Computed values

Cs2Sn2Cl5I [Amm2], -1% biaxial strain in the (001) plane by M06-2X => computed E_gap 4.08 eV
Sn4PdCo [P4/mmm, #123] by TPSS => N(E) within ~0.2 eV of EF 0.447 states/eV per atom
V2Pt3 [I4/mmm] by MACE-MPA-0 (machine-learned potential) => Hill shear modulus 88.91 GPa, polycrystalline Young's modulus (Hill) 236.8 GPa, C11 396.6 GPa, C12 132.6 GPa, C13 168.5 GPa, C33 380.1 GPa
PtNa2Se2 [Cmc21, #36], uniaxially strained by +1.2% along [010] by HSE (remark: without LO-TO splitting) => highest-frequency Γ mode without LO–TO splitting 229 cm⁻¹
Ag2LaGeSi [I4mm, #107], biaxially strained by +1.2% in the (001) plane by SevenNet-0 (machine-learned potential) => softest optical mode frequency at q = 0 (negative if unstable) 62.30 cm⁻¹
Nb2WVC4 [P3m1] by HSE (remark: doubtful: it includes the strain energy of another functional's geometry) => formation energy -0.16 eV/atom
SnInPSe [P3m1], on the lattice of SnInAsSe by r2SCAN+D3(BJ) => computed smallest direct gap 0.266 eV
Al2Ir3Ta [P4/mmm, #123] by GGA-PBEsol => B0 267 GPa
Pd3Ti2ZrSi3 [P3m1, #156] by GGA-PBEsol (remark: without LO-TO splitting) => highest-frequency Γ mode without LO–TO splitting 319 cm⁻¹
IrPt3Mo4 [Cmm2, #35] by GGA-PBEsol => Debye temperature from elastic constants 445.2 K
ScCa2Se3 [C2/m, #12] by MACE-MPA-0 (machine-learned potential) => volume per atom 24.2 Å³/atom
In2SrO4 [Pnma, #62] by r2SCAN+D3(BJ)-ATM => volume per atom 13.2 Å³/atom [measured: volume = 13.10 Å³/atom (diffraction)]
In2Y6O [Fm-3m, #225] by r²SCAN => Poisson's ratio νH in the Hill approximation 0.274, longitudinal sound speed in the polycrystalline material 4.407 km s⁻¹, vt (polycrystal) 2.458 km s⁻¹, Debye temperature from elastic constants 277.6 K
InTeS [Cmcm, #63], P = 1.5 GPa by WC => computed E_gap 0.00 eV
MgB2GeO6 [R-3, #148], biaxially strained by +1.5% in the (11-20) plane by r²SCAN => softest optical mode frequency at q = 0 (negative if unstable) 260.0 cm⁻¹, average ε∞ 3.155, long-wavelength index of refraction (isotropic average) 1.776
KTlPb2Cl6 [R3], +3% biaxial strain in the (10-10) plane, other dimensions held by r²SCAN => εs 25.5
Ag3Pd2La [P6/mmm, #191] by r²SCAN => formation energy -0.42 eV/atom
Hf3S5Te [P3m1, #156] by rVV10 => softest optical mode frequency at q = 0 (negative if unstable) 18.17 cm⁻¹
Ba2SSe [R-3m], -2.4% uniaxial strain along [0001] by PET-OMAD-S+D3(BJ) (machine-learned potential) => strain energy per atom 2.230 meV/atom, uniaxial stress (+ tensile, − compressive) -0.885 GPa
AlPSiS [P3m1, #156] by rVV10 => harmonic mean of the directional hole effective masses 0.456 m_e, Hill shear modulus 22.58 GPa, polycrystalline Young's modulus (Hill) 56.75 GPa, C11 136.6 GPa, C12 30.72 GPa
Pd3Hf [Pm-3m, #221] by HISS => N(E) within ~0.4 eV of EF 0.185 states/eV per atom
ZrSc2N3 [Immm, #71] by RPA@r2SCAN => formation energy -2.03 eV/atom
LuNaO2 [I41/amd, #141], at the lattice parameters of NaYO2 by r²SCAN => mean nearest-neighbour distance 2.268 angstrom, average distance from the Lu site to its 6 nearest neighbors 2.296 angstrom
Cd3MgSeTe3 [Cm, #8] by MACE-MPA-0+D3(BJ) (machine-learned potential) => volume per atom 33.0 Å³/atom
PtRb2 [Fm-3m, #225] by r²SCAN => computed E_gap 1.71 eV
RhScLa [P4/nmm, #129] by vdW-DF2 (remark: doubtful: it relaxed to a cell whose proportions differ from the given one's by over 8%) => formation energy -0.73 eV/atom
Zn5CdSTe3Se2 [Cm, #8] by GGA-PBEsol => B0 55 GPa
Ag3ScMg2 [P4/mmm, #123] by r2SCAN+D3(BJ)-ATM => N(E) within ~0.4 eV of EF 0.457 states/eV per atom
GaSc6N7 [R-3, #148] by GGA-PBEsol => softest optical mode frequency at q = 0 (negative if unstable) 132.8 cm⁻¹, average ε∞ 10.95, mean κ_lat (T = 300 K) 7.714 W/(m K), κL perpendicular to c at 300 K 7.614 W/(m K), κL,c(300 K) 7.915 W/(m K), mean κ_lat of the monoisotopic crystal at T = 300 K 7.724 W/(m K)
Sn2W [I4/mcm, #140] by PET-OMAD-S (machine-learned potential) => softest optical mode frequency at q = 0 (negative if unstable) 100.2 cm⁻¹
LaRb2CsI6 [R3, #146] by GGA-PBEsol => Hill shear modulus 2.20 GPa, polycrystalline Young's modulus (Hill) 6.07 GPa, C11 13.71 GPa, C12 9.97 GPa, C13 6.74 GPa, C33 7.96 GPa
V2GaCrO8 [C2/m, #12] by HSE => average distance from V to its 4 nearest neighbors 1.708 angstrom